Calculated properties

We ran SCAN+rVV10 on orthorhombic C$_{14}$H$_{8}$ClNO$_{2}$ [#19] (remark: doubtful: the cell isn't fully relaxed) and found that its volume is 10.1 Å³/atom. In experiments on it, the volume is 10.99 Å³/atom (294 K, diffraction).
We ran PET-OMat-S (machine-learned potential) on trigonal Ni$_{2}$Pd [#164] (under biaxial strain of +0.75% in the (0001) plane) and found that its volume is 12.6 Å³/atom.
We ran PET-OMat-S (machine-learned potential) on orthorhombic Fe$_{7}$Ti$_{2}$ [#69] and found that its volume is 12.4 Å³/atom.
We ran rev-vdW-DF2 on HfZr2S5Te [P1] (-1% biaxial strain in the (001) plane) and found that its volume is 23.7 Å³/atom.
When monoclinic Te (tellurium) [#15] is calculated with rev-vdW-DF2, the volume is 37.0 Å³/atom. In experiments on Te (P3121), the volume is 33.94 Å³/atom (diffraction).
We ran DFT (PBEsol) on trigonal Al$_{2}$CoCu$_{3}$Hf$_{2}$ [#156] (-0.8% [11-20] uniaxial strain) and found that its volume is 14.5 Å³/atom.
When cubic KMnCl$_{3}$ (potassium manganese chloride) [#221] (under 2 GPa) is calculated with DFT (PBEsol), the volume is 22.7 Å³/atom.
When orthorhombic NiPt$_{2}$Si$_{3}$Ti$_{3}$ [#44] is calculated with HSE06 hybrid DFT, the volume is 15.8 Å³/atom.
We ran r2SCAN meta-GGA on Nb2Ti2BiSb [I4mm] and found that its volume is 20.7 Å³/atom.
When tetragonal Cu$_{2}$PdSi [#123] is calculated with PET-OMat-S (machine-learned potential), the volume is 12.9 Å³/atom.
When trigonal GeO$_{5}$Sc$_{2}$Sn [#156] is calculated with rev-vdW-DF2, the volume is 13.6 Å³/atom.
We ran r2SCAN meta-GGA on orthorhombic GeMo$_{4}$Si [#26] and found that its volume is 14.9 Å³/atom.
When tetragonal IrLaPdSb$_{2}$ [#129] is calculated with SevenNet-0 (machine-learned potential), the volume is 22.7 Å³/atom.
We ran HSE06+D3(BJ) on cadmoselite (cadmium selenide) and found that its volume is 27.8 Å³/atom. As measured, it has a volume of 28.05 Å³/atom (diffraction).
When orthorhombic La$_{2}$OsRhSi$_{4}$ [#38] (+1% [100] uniaxial strain) is calculated with DFT (PBEsol), the volume is 18.7 Å³/atom.
We ran EAM (force field) on tetragonal Ni$_{3}$Ta$_{2}$ [#129] (under biaxial strain of +1% in the (001) plane) (remark: doubtful: it relaxed to a cell whose proportions differ from the given one's by over 8%) and found that its volume is 13.4 Å³/atom.
We ran r2SCAN+rVV10 on monoclinic O$_{8}$SnTi$_{2}$Zn$_{2}$ [#12] and found that its volume is 11.5 Å³/atom.
When monoclinic C$_{4}$S$_{5}$Se [#7] (under 2 GPa) is calculated with r2SCAN+D3(BJ), the volume is 17.5 Å³/atom.
We ran SOGGA on tetragonal GeLi$_{2}$RaSe$_{4}$ [#121] and found that its volume is 25.6 Å³/atom.
We ran r2SCAN meta-GGA on tetragonal Hg$_{2}$Te$_{5}$Zn$_{3}$ [#119] (under biaxial strain of -3% in the (001) plane) and found that its volume is 30.4 Å³/atom.
We ran SOGGA on Ta4VPd [Amm2] (+3% uniaxial strain along [100]) and found that its volume is 16.4 Å³/atom.
We ran vdW-DF-cx on hexagonal Ag$_{3}$Ir$_{2}$Sc$_{3}$ [#189] and found that its volume is 17.9 Å³/atom.
We ran r2SCAN meta-GGA on orthorhombic AlAsGaN [#25] (Pmm2 chemical order, 67% hetero-pairs) and found that its volume is 16.1 Å³/atom.
We ran MACE-MPA-0 (machine-learned potential) on trigonal Ag$_{7}$Cu$_{2}$ [#162] (under 6 GPa) and found that its volume is 15.9 Å³/atom.
When full-Heusler Co$_{2}$GeMn (under biaxial strain of -1.6% in the (001) plane) is calculated with BLYP, the volume is 12.2 Å³/atom.
We ran r2SCAN meta-GGA on Ba2TlSbO6 [P4/mmm] (P4/mmm order with 33% unlike pairs) and found that its volume is 15.2 Å³/atom.
We ran r2SCAN meta-GGA on monoclinic HfS$_{8}$Sn$_{2}$Ti [#12] (under biaxial strain of +1.2% in the (001) plane) and found that its volume is 23.1 Å³/atom.
When HfZrTi2Nb4Ge4 [Amm2] is calculated with PET-OMAD-S (machine-learned potential), the volume is 17.4 Å³/atom.
We ran CHGNet 0.3.0+D3(BJ) (machine-learned potential) on hexagonal Kr (krypton) [#194] and found that its volume is 54.9 Å³/atom.
We ran PET-OMat-S (machine-learned potential) on monoclinic Co$_{2}$CrMo$_{4}$V$_{5}$ [#12] and found that its volume is 13.6 Å³/atom.
We ran WC on monoclinic NbP$_{2}$ (niobium diphosphide) [#12] (under biaxial strain of +3% in the (001) plane) and found that its volume is 16.4 Å³/atom.
When cubic Ba$_{2}$IrNiO$_{6}$ [#225] is calculated with CHGNet 0.3.0 (machine-learned potential), the volume is 13.6 Å³/atom.